First-principles data

Q: What does r2SCAN give for InGa2Al3N6 [Cm, no. 8]?
A: The cell length a is 16.69 Å, the b is 3.191 Å, the c is 5.193 Å, the ρ is 5.034 g cm⁻³, the mean nearest-neighbour (NN) spacing is 1.913 Å and the conventional-cell β is 90.16 deg.

Q: What does r2SCAN give for LaGaO3 [Pm-3m, no. 221]?
A: The atomic volume is 11.7 Å3/atom.
In the lab, LaGaO3 (Pnma) shows a volume of 11.74 Å³/atom (diffraction).

Task: estimate the SevenNet-0 (machine-learned potential) result for CdZnS2 [P-4m2, no. 115].
Answer: relative energy vs. the Pm polymorph -9.63 meV atom⁻¹

Q: What does MACE-MPA-0+D3(BJ) (machine-learned potential) give for Y2In2AlGaN6 [Pm]?
A: The atomic volume is 11.9 Å3/atom.